Calculated properties

Q: What does r2SCAN meta-GGA give for Fe₃B₂ in P4/mbm, No. 127?
A: The enthalpy of formation is -0.25 eV per atom.

Task: estimate the r2SCAN meta-GGA result for Li₂Pt in P6/mmm, No. 191.
Answer: volume 13.3 Å^3/atom
When it is measured, the volume is 13.46 Å³/atom (diffraction).

Task: estimate the r2SCAN meta-GGA result for ThAlGe in Cmcm, No. 63.
Answer: magnetization M 0.00 Bohr magnetons per atom

Task: estimate the r2SCAN meta-GGA result for Be₂GeSiN₄ (010) in Pc, No. 7.
Answer: ionization energy 5.71 eV

Task: estimate the HSE06 hybrid DFT result for Cu₂ZnSnTe₃Se in Cm, No. 8.
Answer: calculated minimum direct energy gap 0.50 eV and calculated band gap including spin-orbit coupling 0.23 eV

Task: estimate the r2SCAN meta-GGA result for pyrite IrO₂ (remark: with spin-orbit coupling).
Answer: energy relative to competing phases 91 meV per atom

Q: What does r2SCAN meta-GGA give for Ni₂Co₃O₈ in C2/m, No. 12 (face: (1 0 0), rich: O)?
A: The surface formation energy of the most stable termination of the (100) facet at the upper limit of the oxygen chemical potential is 0.94 J m-2.

Task: estimate the r2SCAN+rVV10 result for Hg₃ZnS₄ in I4̄2m, No. 121.
Answer: enthalpy of formation -0.39 eV per atom